Within MACE-MPA-0 (machine-learned potential), BaNb6O16 (Amm2) is found to have a volume of 13.8 Å³ per atom.

BaTiS3 (P3m1) was studied in SevenNet-l3i5 (machine-learned potential), where its volume equals 23.9 Å³ per atom. In the lab, BaTiS3 (P63/mmc) shows a volume of 22.92 Å³/atom (diffraction).

Mn3Co3Ni2 (Immm) (biaxial ε∥ = +2%, (100) plane) was studied in PBEsol, where its volume equals 11.0 Å³ per atom.

Rh4NiSi2 (R-3m) was studied in MACE-MPA-0 (machine-learned potential), where its volume equals 13.5 Å³ per atom.